PBEsol run on In2Cd [I4/mmm] finished: density = 7.683 g/cm³, mean distance to the nearest neighbour = 3.163 Å, lattice constant a = 3.781 Å, lattice constant c = 10.34 Å, mean distance from the In site to its 10 nearest neighbours = 3.239 Å
PBEsol run on orthorhombic Ca1 Ge1 Sr1 [Pnma] finished: density = 3.737 g/cm³, mean distance to the nearest neighbour = 3.095 Å, lattice constant a = 8.015 Å, lattice constant b = 4.913 Å, lattice constant c = 9.042 Å, mean distance from the Ge site to its 9 nearest neighbours = 3.268 Å [lab value: a = 8.124, b = 4.949, c = 9.184 Å (single crystal, single-crystal X-ray diffraction, on the paper's own axes)]
r2SCAN run on LiAlNb2O6 [Pmm2] finished: density = 4.548 g/cm³, mean distance to the nearest neighbour = 1.848 Å, lattice constant a = 2.973 Å, lattice constant b = 9.645 Å, lattice constant c = 4.020 Å, mean distance from the Nb site to its 4 nearest neighbours = 1.976 Å
r2SCAN+rVV10 run on monoclinic Ge4 S1 Se3 [Cc] finished: density = 5.068 g/cm³, mean distance to the nearest neighbour = 2.507 Å, lattice constant a = 7.517 Å, lattice constant b = 21.73 Å, lattice constant c = 5.853 Å, β of the conventional cell = 129.9 °
PBE run on tetragonal C1 O2 [P42/mnm], at 4.5 GPa finished: density = 2.789 g/cm³, mean distance to the nearest neighbour = 1.464 Å, mean distance from the C site to its 6 nearest neighbours = 1.691 Å [lab value: C1 O2 (solid, Pa-3) at ambient pressure: density = 1.565 g/cm³ (193 K)]
r2SCAN run on tetragonal Ag1 In1 O6 Si2 [I-42m] finished: density = 6.787 g/cm³, mean distance to the nearest neighbour = 1.913 Å, lattice constant a = 5.028 Å, lattice constant c = 7.256 Å, mean distance from the Si site to its 6 nearest neighbours = 1.819 Å
PBEsol run on trigonal Mg3 Pd2 [P-3m1] finished: density = 5.138 g/cm³, mean distance to the nearest neighbour = 2.672 Å, lattice constant a = 4.451 Å, lattice constant c = 5.382 Å, mean distance from the Mg site to its first shell of neighbours = 2.892 Å
PBEsol run on tetragonal Cu2 Hf1 Hg1 S4 [I-42m] finished: density = 6.395 g/cm³, mean distance to the nearest neighbour = 2.333 Å, lattice constant a = 5.507 Å, lattice constant c = 10.86 Å, mean distance from the Hf site to its 4 nearest neighbours = 2.400 Å
PBEsol run on monoclinic O4 Si1 Sn1 [C2] finished: density = 3.272 g/cm³, mean distance to the nearest neighbour = 1.756 Å, lattice constant a = 9.039 Å, lattice constant b = 5.212 Å, lattice constant c = 9.087 Å, β of the conventional cell = 91.70 °
PBE run on trigonal Ge5 Si3 [P3m1] finished: density = 4.129 g/cm³, mean distance to the nearest neighbour = 2.432 Å, lattice constant a = 3.985 Å, lattice constant c = 13.09 Å, mean distance from the Si site to its 4 nearest neighbours = 2.427 Å
PBEsol run on CdCrTe2 [Cm] (remark: not the ground state) finished: density = 5.585 g/cm³, mean distance to the nearest neighbour = 2.688 Å, lattice constant a = 7.981 Å, lattice constant b = 4.392 Å, lattice constant c = 7.641 Å, β of the conventional cell = 111.3 °
PBE+D3(BJ) run on trigonal As3 Bi3 Se2 Te4 [P3m1] finished: density = 7.572 g/cm³, mean distance to the nearest neighbour = 2.899 Å, lattice constant a = 4.143 Å, lattice constant c = 22.43 Å, mean distance from the As site to its 6 nearest neighbours = 2.882 Å
PBEsol run on tetragonal Al1 O4 Ta1 [P-4m2] finished: density = 7.711 g/cm³, mean distance to the nearest neighbour = 1.910 Å, lattice constant a = 3.386 Å, lattice constant c = 5.107 Å, mean distance from the Al site to its 4 nearest neighbours = 1.910 Å [lab value: Al1 O4 Ta1 (alumotantite, Pbcn): density = 7.47 g/cm³]
rev-vdW-DF2 run on trigonal Mo1 Se1 Ta1 Te3 [P-3m1] finished: density = 8.244 g/cm³, mean distance to the nearest neighbour = 2.709 Å, lattice constant a = 3.543 Å, lattice constant c = 27.37 Å, mean distance from the Ta site to its 6 nearest neighbours = 2.783 Å
PBE run on trigonal Mg1 S3 Zn2 [P3m1] finished: density = 3.292 g/cm³, mean distance to the nearest neighbour = 2.371 Å, lattice constant a = 3.906 Å, lattice constant c = 9.593 Å, mean distance from the S site to its 4 nearest neighbours = 2.394 Å
PBEsol run on L12 Pt3Sn [Pm-3m], -2.25% biaxial strain in the (110) plane finished: density = 18.46 g/cm³, mean distance to the nearest neighbour = 2.769 Å, shortest distance from Sn to its first shell of neighbours = 2.769 Å, longest distance from Sn to its first shell of neighbours = 2.920 Å, strain normal to the (110) plane = 3.075 %
PBE run on cubic perovskite CsHgF3 [Pm-3m], +1% (001) biaxial strain finished: density = 6.282 g/cm³, mean distance to the nearest neighbour = 2.532 Å, shortest distance from Cs to its first shell of neighbours = 3.307 Å, longest distance from Cs to its first shell of neighbours = 3.337 Å, strain normal to the (001) plane = -0.820 %
PBEsol run on trigonal Cd2 S1 Se1 [P3m1] finished: density = 5.287 g/cm³, mean distance to the nearest neighbour = 2.551 Å, lattice constant a = 4.210 Å, lattice constant c = 6.874 Å, mean distance from the Cd site to its 4 nearest neighbours = 2.579 Å
PBEsol run on cubic Co1 Fe1 O8 Ti4 [F-43m] finished: density = 4.947 g/cm³, lattice constant a = 8.354 Å
rVV10 run on monoclinic Al2 B4 N5 Sb1 [Cm] finished: density = 2.759 g/cm³, mean distance to the nearest neighbour = 1.591 Å, lattice constant a = 14.50 Å, lattice constant b = 2.645 Å, lattice constant c = 9.778 Å, β of the conventional cell = 112.0 °
r2SCAN run on Pt3B [Pnma] finished: density = 18.63 g/cm³, mean distance to the nearest neighbour = 2.147 Å, lattice constant a = 5.511 Å, lattice constant b = 7.797 Å, lattice constant c = 4.945 Å, mean distance from the Pt site to its 2 nearest neighbours = 2.191 Å
PBEsol run on monoclinic Al3 Ga2 P5 [C2] finished: density = 3.064 g/cm³, mean distance to the nearest neighbour = 2.362 Å, lattice constant a = 12.21 Å, lattice constant b = 5.459 Å, lattice constant c = 8.630 Å, β of the conventional cell = 135.0 °
PBEsol run on monoclinic Ga1 N2 Sc1 [C2/m] finished: density = 5.732 g/cm³, mean distance to the nearest neighbour = 2.089 Å, lattice constant a = 10.27 Å, lattice constant b = 3.119 Å, lattice constant c = 8.549 Å, β of the conventional cell = 115.0 °
PBE+D3(BJ) run on monoclinic Nb2 O5 [P21/m] finished: density = 4.923 g/cm³, mean distance to the nearest neighbour = 1.844 Å, lattice constant a = 6.687 Å, lattice constant b = 3.806 Å, lattice constant c = 7.046 Å, β of the conventional cell = 90.04 ° [lab value: Nb2 O5 (phase not stated): density = 4.6 g/cm³ (given as specific gravity)]
PBEsol run on cubic Ba2 O6 Ti1 Zr1 [Fm-3m] finished: density = 6.217 g/cm³, mean distance to the nearest neighbour = 2.176 Å, lattice constant a = 8.166 Å, shortest distance from Ti to another atom = 1.983 Å
r2SCAN run on rhombohedral C5 Ta4 W1 [R-3m] finished: density = 14.61 g/cm³, mean distance to the nearest neighbour = 2.219 Å, lattice constant a = 3.146 Å, lattice constant c = 38.47 Å, mean distance from the W site to its 6 nearest neighbours = 2.202 Å
LDA run on tetragonal Al5 As1 Sb4 [P4/mmm] finished: density = 5.661 g/cm³, mean distance to the nearest neighbour = 2.948 Å, lattice constant a = 3.378 Å, lattice constant c = 17.92 Å, mean distance from the Al site to its 14 nearest neighbours = 3.186 Å
PBEsol run on NbWV2Ge8 [Pmmm] finished: density = 8.918 g/cm³, mean distance to the nearest neighbour = 2.658 Å, lattice constant a = 3.290 Å, lattice constant b = 6.586 Å, lattice constant c = 8.247 Å, mean distance from the V site to its 10 nearest neighbours = 2.680 Å
PBE+D3(BJ) run on hexagonal Al2 N1 P1 [P-6m2] finished: density = 2.136 g/cm³, mean distance to the nearest neighbour = 2.081 Å, lattice constant a = 3.604 Å, lattice constant c = 6.838 Å, mean distance from the Al site to its 3 nearest neighbours = 2.081 Å
PBEsol run on SnSi11 [P3m1] finished: density = 2.812 g/cm³, mean distance to the nearest neighbour = 2.375 Å, lattice constant a = 3.884 Å, lattice constant c = 19.33 Å, mean distance from the Sn site to its 4 nearest neighbours = 2.519 Å
PBE run on rhombohedral Al3 As1 Ga2 P4 [R3m] finished: density = 3.256 g/cm³, mean distance to the nearest neighbour = 2.393 Å, lattice constant a = 3.925 Å, lattice constant c = 48.08 Å, mean distance from the Al site to its 4 nearest neighbours = 2.399 Å
PBEsol run on Zr4Fe6AlSb [P-3m1], spins alternating (0001) planes finished: density = 7.860 g/cm³, mean distance to the nearest neighbour = 2.581 Å